Calculated properties

Si3GeTe4I4 in P1, No. 1 (-0.75% biaxial strain in the (010) plane) was studied in r2SCAN+D3(BJ), where its unit cell dimension a equals 7.740 angstrom, its b equals 7.876 angstrom, its c lattice constant equals 7.979 angstrom, its density ρ equals 4.586 g/cm3, its avg. NN distance rNN equals 2.449 angstrom and its shortest I nearest-neighbour distance equals 2.433 angstrom.
When AsS2 (P21) is measured, a = 7.916, b = 9.937, c = 7.118 Å (on the paper's own axes). Within r2SCAN+D3(BJ), AsS2 in P21, No. 4 is found to have a unit cell dimension a of 7.162 angstrom, a b of 10.02 angstrom, a c lattice constant of 7.922 angstrom, a density ρ of 3.383 g/cm3, an avg. NN distance rNN of 2.179 angstrom and a ∠(a, c) of the conventional cell of 106.1 deg.
LiMn3S4F2 in P-3m1, No. 164 was studied in r2SCAN+rVV10, where its unit cell dimension a equals 3.395 angstrom, its c lattice constant equals 15.84 angstrom, its density ρ equals 3.549 g/cm3, its avg. NN distance rNN equals 2.319 angstrom, its shortest S nearest-neighbour distance equals 2.347 angstrom and its maximum first-shell bond length around sulfur equals 2.577 angstrom.
Nb4Mo3Ru in Pmmm, No. 47 was studied in DFT (r2SCAN), where its unit cell dimension a equals 3.196 angstrom, its b equals 4.533 angstrom, its c lattice constant equals 9.081 angstrom, its density ρ equals 9.601 g/cm3 and its avg. NN distance rNN equals 2.760 angstrom.
GaAl2N3 in P3m1, No. 156 (-2% biaxial strain in the (0001) plane) was studied in DFT (r2SCAN), where its unit cell dimension a equals 3.058 angstrom, its c lattice constant equals 7.705 angstrom, its density ρ equals 4.409 g/cm3, its avg. NN distance rNN equals 1.881 angstrom, its shortest Ga nearest-neighbour distance equals 1.908 angstrom and its maximum first-shell bond length around gallium equals 1.952 angstrom.
CaPdF5 in C2/c, No. 15 was studied in DFT (r2SCAN), where its unit cell dimension a equals 9.208 angstrom, its b equals 6.383 angstrom, its c lattice constant equals 8.159 angstrom, its density ρ equals 3.735 g/cm3, its avg. NN distance rNN equals 2.009 angstrom and its ∠(a, c) of the conventional cell equals 116.4 deg.
B7N5P2 in I-4m2, No. 119 (at 10 GPa) was studied in DFT (r2SCAN), where its unit cell dimension a equals 2.719 angstrom, its c lattice constant equals 27.10 angstrom, its density ρ equals 3.443 g/cm3, its avg. NN distance rNN equals 1.641 angstrom, its shortest N nearest-neighbour distance equals 1.606 angstrom and its maximum first-shell bond length around nitrogen equals 1.610 angstrom.
Within DFT (r2SCAN), CsLuTe2 in R-3m, No. 166 is found to have a unit cell dimension a of 4.464 angstrom, a c lattice constant of 26.68 angstrom, a density ρ of 6.093 g/cm3 and an avg. NN distance rNN of 3.247 angstrom.
Within DFT (r2SCAN), TiRhGe in P63/mmc, No. 194 is found to have a unit cell dimension a of 4.327 angstrom, a c lattice constant of 5.411 angstrom, a density ρ of 8.456 g/cm3 and an avg. NN distance rNN of 2.567 angstrom.
CoPdP in P4/nmm, No. 129 was studied in DFT (r2SCAN), where its unit cell dimension a equals 3.583 angstrom, its c lattice constant equals 5.802 angstrom, its density ρ equals 8.754 g/cm3 and its avg. NN distance rNN equals 2.238 angstrom.
Within DFT (r2SCAN), Mg3ZrIr4 in Im-3m is found to have a unit cell dimension a of 6.280 angstrom, a density ρ of 12.51 g/cm3 and an avg. NN distance rNN of 2.719 angstrom.
Si3GeSn2 in P3m1 was studied in DFT (r2SCAN), where its unit cell dimension a equals 4.148 angstrom, its c lattice constant equals 10.17 angstrom, its density ρ equals 4.323 g/cm3 and its avg. NN distance rNN equals 2.481 angstrom.
In experiments on unstrained SiC (33R, R3m), a = 3.08, c = 83.1 Å. In experiments on unstrained SiC (phase not stated), the density is 3.21 g/cm³ (pore-free). 33R-SiC in R3m (-1.5% biaxial strain in the (0001) plane) was studied in DFT (r2SCAN), where its unit cell dimension a equals 3.032 angstrom, its c lattice constant equals 83.32 angstrom, its density ρ equals 3.312 g/cm3, its avg. NN distance rNN equals 1.863 angstrom, its shortest C nearest-neighbour distance equals 1.863 angstrom and its maximum first-shell bond length around carbon equals 1.890 angstrom.
As measured, NbAl3 (I4/mmm) has a = 3.844, c = 8.605 Å (D022). As measured, NbAl3 (DO22, I4/mmm) has a density of 4.5 g/cm³ (approximate). Within DFT (r2SCAN), D022 NbAl3 is found to have a unit cell dimension a of 3.834 angstrom, a c lattice constant of 8.577 angstrom, a density ρ of 4.579 g/cm3, an avg. NN distance rNN of 2.711 angstrom, a shortest Al nearest-neighbour distance of 2.711 angstrom and a maximum first-shell bond length around aluminum of 2.876 angstrom.
Within DFT (r2SCAN), HgSc2Se2Te2 in C2, No. 5 (+3% biaxial strain in the (001) plane) is found to have a unit cell dimension a of 8.938 angstrom, a b of 12.58 angstrom, a c lattice constant of 6.111 angstrom, a density ρ of 4.781 g/cm3, an avg. NN distance rNN of 2.669 angstrom and a shortest Te nearest-neighbour distance of 2.803 angstrom.
As measured, CaC2 (C2/m) has a = 7.226, b = 3.853, c = 7.376 Å (X-ray powder diffraction refinement, on the paper's own axes) and a density of 2.17 g/cm³ (III, X-ray density). CaC2-III in C2/m was studied in DFT (r2SCAN), where its unit cell dimension a equals 7.169 angstrom, its b equals 3.824 angstrom, its c lattice constant equals 7.395 angstrom, its density ρ equals 2.197 g/cm3, its avg. NN distance rNN equals 1.688 angstrom and its ∠(a, c) of the conventional cell equals 107.0 deg.
Within hybrid DFT (HSE06), Cd4Zn3S6Se in R3m, No. 160 (at 4 GPa) is found to have a unit cell dimension a of 3.950 angstrom, a c lattice constant of 69.02 angstrom, a density ρ of 4.899 g/cm3, an avg. NN distance rNN of 2.402 angstrom, a shortest Zn nearest-neighbour distance of 2.303 angstrom and a maximum first-shell bond length around zinc of 2.413 angstrom.
Measurements on unstrained InN (wurtzite, P63mc) find a density of 6.88 g/cm³ (300 K). Within hybrid DFT (HSE06), rocksalt InN (-0.5% uniaxial strain along [111]) is found to have a unit cell dimension a of 4.634 angstrom, a density ρ of 8.599 g/cm3, an avg. NN distance rNN of 2.317 angstrom, a shortest N nearest-neighbour distance of 2.317 angstrom, a maximum first-shell bond length around nitrogen of 2.317 angstrom and an avg. transverse strain εT of 0.105 %.
Within hybrid DFT (HSE06), Ba2RuAlO6 in Fm-3m, No. 225 (remark: not the ground state) is found to have a unit cell dimension a of 7.866 angstrom, a density ρ of 6.806 g/cm3 and an avg. NN distance rNN of 2.129 angstrom.
Within DFT (r2SCAN), CaAgSb in P63mc, No. 186 is found to have a unit cell dimension a of 4.737 angstrom, a c lattice constant of 7.737 angstrom, a density ρ of 5.958 g/cm3 and an avg. NN distance rNN of 2.921 angstrom.
Within DFT (r2SCAN), Ag2CuAl in P4mm, No. 99 is found to have a unit cell dimension a of 3.019 angstrom, a c lattice constant of 6.641 angstrom, a density ρ of 8.404 g/cm3 and an avg. NN distance rNN of 2.613 angstrom.
Cd3Hg2S4Te in Imm2, No. 44 (+1.5% biaxial strain in the (100) plane) was studied in DFT (r2SCAN), where its unit cell dimension a equals 4.353 angstrom, its b equals 4.230 angstrom, its c lattice constant equals 30.21 angstrom, its density ρ equals 5.935 g/cm3, its avg. NN distance rNN equals 2.598 angstrom and its shortest Hg nearest-neighbour distance equals 2.585 angstrom.
Within DFT (r2SCAN), Mg4STe3 in Cm, No. 8 (-1% biaxial strain in the (001) plane) is found to have a unit cell dimension a of 14.54 angstrom, a b of 4.382 angstrom, a c lattice constant of 7.738 angstrom, a density ρ of 3.499 g/cm3, an avg. NN distance rNN of 2.622 angstrom and a shortest S nearest-neighbour distance of 2.459 angstrom.
Within r2SCAN+rVV10, Sn2HfSiO6 in R3, No. 146 (-1% biaxial strain in the (0001) plane) is found to have a unit cell dimension a of 5.015 angstrom, a c lattice constant of 20.63 angstrom, a density ρ of 5.987 g/cm3, an avg. NN distance rNN of 1.889 angstrom, a shortest Sn nearest-neighbour distance of 2.131 angstrom and a maximum first-shell bond length around tin of 2.136 angstrom.
TaPt2S3Se3 in P3m1, No. 156 (-1.6% uniaxial strain along [1-100]) was studied in r2SCAN+D3(BJ), where its unit cell dimension a equals 3.524 angstrom, its c lattice constant equals 16.97 angstrom, its density ρ equals 8.141 g/cm3, its avg. NN distance rNN equals 2.452 angstrom, its shortest Pt nearest-neighbour distance equals 2.389 angstrom and its maximum first-shell bond length around platinum equals 2.473 angstrom.
Sr2AuAs in Fm-3m, No. 225 was studied in DFT (r2SCAN), where its unit cell dimension a equals 7.615 angstrom, its density ρ equals 6.726 g/cm3, its avg. NN distance rNN equals 3.297 angstrom and its shortest distance between gold and a neighbouring atom equals 3.297 angstrom.
BeZnTe2 in R3m, No. 160 (+4.5% biaxial strain in the (0001) plane) was studied in DFT (r2SCAN), where its unit cell dimension a equals 4.353 angstrom, its c lattice constant equals 20.03 angstrom, its density ρ equals 4.995 g/cm3, its avg. NN distance rNN equals 2.532 angstrom, its shortest Te nearest-neighbour distance equals 2.437 angstrom and its maximum first-shell bond length around tellurium equals 2.664 angstrom.
Within DFT (r2SCAN), Ir3PtGa4 in P4/mmm, No. 123 is found to have a unit cell dimension a of 2.902 angstrom, a c lattice constant of 13.43 angstrom, a density ρ of 15.43 g/cm3 and an avg. NN distance rNN of 2.634 angstrom.
Within rVV10, SbAs3O4F4 in P1, No. 1 is found to have a unit cell dimension a of 5.950 angstrom, a b of 6.140 angstrom, a c lattice constant of 6.467 angstrom, a density ρ of 4.002 g/cm3 and an avg. NN distance rNN of 1.853 angstrom.
Within DFT (r2SCAN), CdGa4Bi4Te in R3m, No. 160 is found to have a unit cell dimension a of 4.516 angstrom, a c lattice constant of 55.53 angstrom, a density ρ of 6.881 g/cm3 and an avg. NN distance rNN of 2.747 angstrom.
TaNbAs2P2 in Cm, No. 8 was studied in DFT (r2SCAN), where its unit cell dimension a equals 9.119 angstrom, its b equals 3.354 angstrom, its c lattice constant equals 7.678 angstrom, its density ρ equals 7.881 g/cm3, its avg. NN distance rNN equals 2.521 angstrom and its ∠(a, c) of the conventional cell equals 119.4 deg.
Measurements on LaCuO3 (R-3c) find a = 5.499, c = 13.217 Å (diffraction). LaCuO3 in R-3c was studied in DFT (r2SCAN), where its unit cell dimension a equals 5.487 angstrom, its c lattice constant equals 13.18 angstrom, its density ρ equals 7.263 g/cm3, its avg. NN distance rNN equals 2.052 angstrom, its shortest Cu nearest-neighbour distance equals 1.945 angstrom and its maximum first-shell bond length around copper equals 1.945 angstrom.